According to PET-OMat-S (machine-learned potential), AcRuCoO6 [P312] (-2% biaxial strain in the (10-10) plane) has a strain energy of 6.067 meV per atom and an average in-plane stress (tensile positive) of -3.586 GPa.
At the optB86b-vdW level, AgAl$_8$IrNi$_2$Rh$_4$ [Imm2, orthorhombic] (remark: doubtful: it includes the strain energy of another functional's geometry) shows a formation energy per atom of -0.77 eV atom⁻¹.
At the MACE-MPA-0 (machine-learned potential) level, O$_3$PbZn$_2$ [Immm, orthorhombic] shows a V/N of 13.2 Å³ per atom.
According to HSE06+D3(BJ), TaSe5 [Cmcm] (+1% biaxial strain in the (100) plane, other dimensions held) has a computed band gap of 0.00 eV.
At the SevenNet-0+D3(BJ) (machine-learned potential) level, CdInSbTe [R3m, rhombohedral] shows a stiffness matrix element C44 of 7.39 GPa, a VRH Poisson's ratio of 0.400, a polycrystalline P-wave velocity of 3.031 km s⁻¹, a S-wave velocity of the polycrystalline material of 1.239 km s⁻¹ and a Debye temperature from elastic constants of 127.5 K.
According to HSE, As$_4$Ga$_5$InP$_2$ [Pm, monoclinic] has a computed lowest direct bandgap of 1.298 eV and a hole effective mass m$_h$* harmonically averaged over directions of 0.172 mₑ.
At the r2SCAN-L level, C$_4$H$_{11}$NO$_2$ [P2$_1$/c, monoclinic] (at 3 GPa) shows a computed band gap of 5.72 eV.
According to GGA-PBEsol, In3GaAl2Sb6 [Cm] (Cm order with 50% unlike pairs) has a V/N of 31.7 Å³ per atom.
At the r²SCAN level, As$_4$In$_7$P$_2$Sb [R3m, rhombohedral] (at 4 GPa) shows a V/N of 26.9 Å³ per atom.
According to GGA-PBEsol, Na2ThAs2 [P-3m1] has a static ε$_r$ of 21.7.
According to r²SCAN, Ge$_7$Si$_4$Sn$_3$ [R3m, rhombohedral] (R3m order with 29% unlike pairs) has a lattice parameter a of 4.095 Å, a c-axis length of 70.46 Å, a mass density of 4.756 g/cm^3 and a mean nearest-neighbour distance of 2.458 Å.
According to r²SCAN, Mg5Zn [Amm2] (+3% biaxial strain in the (100) plane) has a distance from Mg to its farthest first-shell neighbor of 3.380 Å and a lattice strain Δd/d$_0$ of the (100) planes of -1.419 %.
At the HSE level, SrCoRh4P2 [Immm] shows a mean density of states in a window of roughly ±0.2 eV centred on E$_F$ of 0.344 states/eV per atom.
At the r²SCAN level, orthorhombic CsNa2CdF5 [Immm] shows a formation energy per atom of -2.75 eV atom⁻¹.
At the OFR2 level, AlAu [P2$_1$/m, monoclinic] shows a V/N of 16.9 Å³ per atom.
According to PET-OMat-S (machine-learned potential), La$_8$NP$_3$S$_3$ [R-3m, rhombohedral] has a bulk modulus of 69 GPa.
According to PET-OMat-S (machine-learned potential), Ag$_2$GdZn [C2/c, monoclinic] has a lowest zone-center optical phonon frequency (negative if imaginary) of 32.32 cm-1.
At the rev-vdW-DF2 level, Hf$_2$S$_{10}$SnTi$_2$ [C2/m, monoclinic] (+0.8% biaxial strain in the (100) plane) shows a m$_e$* of 0.68 mₑ.
At the CHGNet 0.3.0 (machine-learned potential) level, CuFe$_2$O$_8$Sr$_3$ [Pmmm, orthorhombic] (remark: without LO-TO splitting) shows a highest-frequency Γ mode without LO–TO splitting of 520 cm-1.
At the GGA-PBEsol level, HfO$_8$P$_2$Sr [P-3m1, trigonal] shows a hole effective mass m$_h$* harmonically averaged over directions of 2.123 mₑ.
At the HSE level, In$_2$Mg$_5$Pd [I4/mmm, tetragonal] (-1% biaxial strain in the (001) plane) shows a computed band gap of 0.00 eV.
At the r2SCAN0 level, monoclinic copper germanium sulphide (+3.38% shear strain between [001] and [010]) shows a computed band gap of 2.24 eV. When unstrained Cu2GeS3 (Cc) is measured, the band gap is 1.59 eV (exciton photoluminescence).
According to TASK, MgAl2O4 spinel [Fd-3m] (-1% biaxial strain in the (110) plane) has a m$_e$* of 0.43 mₑ.
At the EAM (force field) level, Ta7W5 [Cmmm] shows a V/N of 17.0 Å³ per atom.
At the rVV10 level, C4H4I2ZnN2 [C2/c] shows a mass density of 3.396 g/cm^3, a mean nearest-neighbour distance of 1.489 Å, a lattice parameter a of 10.94 Å, a b of 13.11 Å, a c-axis length of 7.326 Å and a ∠(a, c) of the conventional cell of 132.0 °.
At the DD-r2SCANH level, Bi$_2$OS$_2$ [P4/nmm, tetragonal] (at 2 GPa) shows a computed band gap of 1.25 eV. Measurements on Bi2OS2 (P4/nmm) find an optical gap of 0.99 eV (from a Tauc plot that assumes a direct transition, at an unstated temperature, by diffuse reflectance, on a powder).
According to rVV10, Mo$_3$Nb$_2$Se$_{10}$ [Cm, monoclinic] has a formation energy per atom of -0.68 eV atom⁻¹.
At the GGA-PBEsol level, Cs2HI [P4/mbm] (+0.5% biaxial strain in the (001) plane) shows a hole effective mass m$_h$* harmonically averaged over directions of 2.872 mₑ, a strain energy of 0.103 meV per atom and an average in-plane stress (tensile positive) of 0.114 GPa.
At the GGA-PBEsol level, AlAuMg$_2$Te$_4$ [I-42m, tetragonal] (on the lattice of Mg2AgAlTe4) shows a mean nearest-neighbour distance of 2.687 Å and an average nearest-neighbor distance at the 4-coordinate Au site of 2.748 Å.
According to rev-vdW-DF2, Fe3Pd [P2/m] has a magnetic moment of 2.09 Bohr magnetons per atom.
According to GGA-PBEsol, AuCrPt$_6$ [P4/mmm, tetragonal] (spins alternating (110) planes) has a magnetic moment of 0.00 Bohr magnetons per atom.
At the SevenNet-0 (machine-learned potential) level, AlRh$_6$Zr [P4/mmm, tetragonal] (+2% biaxial strain in the (001) plane) shows a strain energy of 3.820 meV per atom and an average in-plane stress (tensile positive) of 1.972 GPa.